Calculated properties

formula; symmetry; system; method; remark; result; measured
tetragonal AsBaFZn; P4/nmm, tetragonal; neutral vacant zinc site, 32-atom cell; PBE0; -; "computed largest energy gap near the Fermi level 1.182 eV; computed energy gap between occupied and unoccupied states 0.000 eV; largest atomic spin magnetic moment 0.000 μB"; -
Ga5As4Sb; Cm; neutral Sb-on-As antisite (site 2 of 4), 30-atom cell; HSE06@PBE; -; "computed largest energy gap near the Fermi level 1.090 eV; computed energy gap between occupied and unoccupied states 1.090 eV"; -
monoclinic Si₃Sn; P2/m, monoclinic; phosphorus dopant on a silicon site (next to 2 Si and 2 Sn), 4.17% P; r²SCAN; -; "computed largest energy gap near the Fermi level 0.286 eV; computed energy gap between occupied and unoccupied states 0.000 eV"; -
cubic perovskite O₃SrTi; -; -; LDA; -; "computed largest energy gap near the Fermi level 1.856 eV; computed energy gap between occupied and unoccupied states 1.856 eV"; band gap 3.2 eV (cubic perovskite)
AlCl₃; -; free-standing 2D crystal; PBE; -; "computed largest energy gap near the Fermi level 5.492 eV; computed energy gap between occupied and unoccupied states 5.492 eV"; -
Ge3Si3N8; Imm2; neutral Ge vacancy (4-fold site), 28-atom cell; LAK; doubtful; computed largest energy gap near the Fermi level 1.773 eV; -
rhombohedral AlGaO₃; R3̄, rhombohedral; -; LDA; -; "computed largest energy gap near the Fermi level 3.614 eV; computed energy gap between occupied and unoccupied states 3.614 eV"; AlGaO3 (alloy, R-3c): band gap 6.45 eV (film, XPS energy-loss onset)
Cd3Zn2S3Se2; Cm; neutral Se vacancy (next to 3 Cd and 1 Zn), 30-atom cell; HSE06@PBE; -; "computed largest energy gap near the Fermi level 1.893 eV; computed energy gap between occupied and unoccupied states 1.893 eV"; -